DFT results

At the r2SCAN level, Li3CaGa2 (space group #63) shows a shear modulus of 21 GPa and a Young's modulus of 51 GPa.
At the r2SCAN level, Ti2V2C3 (space group C2/m) shows a product of λ and the phonons' mean square energy in r2SCAN of 675 meV² and a logarithmic mean energy of the phonons that couple in r2SCAN of 41.0 meV.
At the r2SCAN level, ZnIn2SnO6 (space group #73) shows a shear modulus of 65 GPa and a Young's modulus of 173 GPa.
In experiments on Ca2GeO4 (cunyite, Pnma), the thermal conductivity is 0.03 W/(cm K) (298 K, Cr4+-doped laser crystal). At the Boltzmann equation in r2SCAN level, Ca2GeO4 (space group #14) shows a share of the lattice thermal conductivity that is tunnelling between modes at 300 K by the Boltzmann equation in r2SCAN of 33.27 %, a ratio of the best direction's lattice thermal conductivity to the worst's at 300 K by the Boltzmann equation in r2SCAN of 1.24, a lattice thermal conductivity in r2SCAN at 300 K in the worst direction of 2.03 W/(m K), a mean width of the phonons, as a share of their frequency, at 300 K by the Boltzmann equation in r2SCAN of 3.83 % and a mean lattice thermal conductivity at 300 K by the Boltzmann equation in r2SCAN of 2.24 W/(m K).
At the r2SCAN level, Hf11Ga10 (space group #139) shows a ratio of the second-greatest to the greatest of the three principal plasma energies of 0.79, a share of sunlight that a flat surface absorbs of 45 %, a transmittance of daylight through a film 10 nm thick of 22 %, a plasmonic quality −ε1/ε2 at 633 nm of 0.00, a reflectance at 633 nm of 55 % and a contrast of the reflectance between polarisations at 633 nm of 3 points.
According to strained cells' levels (r2SCAN, without spin-orbit coupling), AgCuInGaTe4 (space group #82) has a holes' deformation potential of 2.6 eV.
According to r2SCAN, the (10-1) surface of Sc3ReO (space group C2/m) has a surface energy of 1.51 J/m².
At the r2SCAN level, Li4Ba3As4(001) surface (space group #71) shows a surface energy of 0.63 J/m².
At the r2SCAN level, Pr2MgGeO6 (space group #14) (temperature: 300, grain: 20) shows a lattice thermal conductivity in its best direction at 300 K by the Boltzmann equation in r2SCAN of 6.66 W/(m K), a mean lattice thermal conductivity with one isotope of each element at 300 K by the Boltzmann equation in r2SCAN of 5.68 W/(m K), a share of the heat-carrying phonons' scattering that is by four-phonon collisions at 300 K by the Boltzmann equation in r2SCAN of 6.0 %, a free path beyond which half of the heat is carried at 300 K by the Boltzmann equation in r2SCAN of 75.9 nm, a lattice thermal conductivity along a at 300 K by the Boltzmann equation in r2SCAN of 6.63 W/(m K) and a lattice thermal conductivity along b at 300 K by the Boltzmann equation in r2SCAN of 4.96 W/(m K).
According to r2SCAN, the (01-12) surface of Zr2AsSe (space group R3m) has a surface energy of 0.83 J/m².
According to r2SCAN, Fe6Ga2C (space group #123) (transition: Curie) has an energy of disordered spins above the order of 170 meV per spin, a share of their size that disordered spins keep of 95 % and a change of pressure as the spins disorder of -0.7 GPa.
At the Meep, on r2SCAN+rVV10 level, Ag3GeTe4 (space group #121) shows a wire-grid extinction ratio at 248 nm of 36.7 dB and a wire-grid transmittance at 248 nm of 43 %.
At the r2SCAN+rVV10 level, Nd3InC (space group #221) shows a bulk modulus of 69 GPa.
At the LDA level, Y5N4 (space group P-3m1) shows a net magnetic moment of 0.00 μB per atom.
At the the Boltzmann equation for a metal (r2SCAN, scaled by Ziman's formula, with PBEsol's spin-orbit correction) level, ThNiSi2 (space group #63) shows a phonon-limited resistivity at 77 K by Ziman's formula in r2SCAN, with any correction for spin-orbit coupling of 3.30 μΩ cm.
According to a learned potential, harmonic, on a structure that the potential relaxed and DFT didn't, Sc5HfN5 (space group #12) (element: N) has a lowest optical phonon at Γ (negative if imaginary) by a learned potential of 178 cm⁻¹, a highest phonon at Γ without the LO shift by a learned potential of 585 cm⁻¹, a lowest phonon among the waves that double the cell (negative if imaginary) by a learned potential of 98 cm⁻¹, a most imaginary phonon (negative, or 0 if there is none) by a learned potential of 0 cm⁻¹, a top of the phonon spectrum by a learned potential of 622 cm⁻¹ and a mean phonon frequency by a learned potential of 366 cm⁻¹.
According to r2SCAN, AgZn2InSe4(101) surface (space group #121) has a surface energy of 0.42 J/m².
At the r2SCAN+U level, CaMnO3 (space group #148) shows a shear modulus of 66 GPa and a Young's modulus of 173 GPa.
At the r2SCAN+rVV10 level, AgHg2GaTe4 (space group #121) shows a net magnetic moment of 0.00 μB per atom.
At the r2SCAN level, Na3B7O12 (space group #2) shows a shear modulus of 28 GPa and a Young's modulus of 68 GPa.
According to r2SCAN, Ti2ZnN MAX phase has a phonon-limited resistivity at 300 K along the best direction in r2SCAN, with any correction for spin-orbit coupling of 28.37 μΩ cm.
According to r2SCAN, Reuss's bound at 300 K, RhGe (space group Pnma) has a Reuss bulk modulus at 300 K by r2SCAN of 150.3 GPa.
According to r2SCAN+rVV10, As2S5(010) surface (space group #43) has a surface energy of 0.16 J/m².
In experiments on CaMg2Bi2 (P-3m1), the thermal conductivity is 2.91 W/(m K) (polycrystal, 295 K, less the electrons' part, measured total less Wiedemann-Franz electronic part) and the thermal conductivity is 2.9 W/(m K) (polycrystal, 302 K, less the electrons' part). At the r2SCAN level, CaMg2Bi2 (space group #164) shows a lattice thermal conductivity along a at 300 K by the Boltzmann equation in r2SCAN of 4.67 W/(m K), a lattice thermal conductivity along b at 300 K by the Boltzmann equation in r2SCAN of 4.67 W/(m K), a lattice thermal conductivity along c at 300 K by the Boltzmann equation in r2SCAN of 4.90 W/(m K), a free path beyond which half of the heat is carried at 300 K by the Boltzmann equation in r2SCAN of 65.9 nm, a mean lattice thermal conductivity with one isotope of each element at 300 K by the Boltzmann equation in r2SCAN of 4.78 W/(m K) and a share of the heat-carrying phonons' scattering that is by four-phonon collisions at 300 K by the Boltzmann equation in r2SCAN of 11.7 %.
At the r2SCANh level, Cu2ZnSiTe3S (space group #8) shows a net magnetic moment of 0.00 μB per atom.
At the r2SCAN level, Mn4Fe2Ga3 (space group #12) (remark: the magnetic order is undecided) shows a largest atomic moment of 3.71 μB, a magnetisation of 0.57 T, a size of the spin polarisation at Fermi level of 8 % and a lead of parallel spins over the best other order of -59 meV per magnetic atom.
According to HSE06, NaErP2S6 (space group #2) (remark: 4f levels left out) has a computed band gap of 3.57 eV.
At the r2SCAN level, Ca5GeSi2(001) surface (space group #140) shows a work function of 3.93 eV.
According to HSE06, wurtzstannite Cu2ZnSnS4 has a net magnetic moment of 0.00 μB per atom.
According to TASK, Ca2MgAs2 (space group Cmc21) has a computed excess of the least direct gap over the band gap in TASK of 0.22 eV.
According to G0W0 from r2SCAN, Ti2NbO6 (space group #162) has a narrowing of the bands at the Fermi level by G0W0 from r2SCAN of 13 %, an occupied bandwidth by G0W0 from r2SCAN of 0.40 eV and a quasiparticle weight Z at the Fermi level by G0W0 from r2SCAN of 0.544.
At the r2SCAN level, Zr2CS MAX phase(0001) surface shows a surface energy of 1.69 J/m².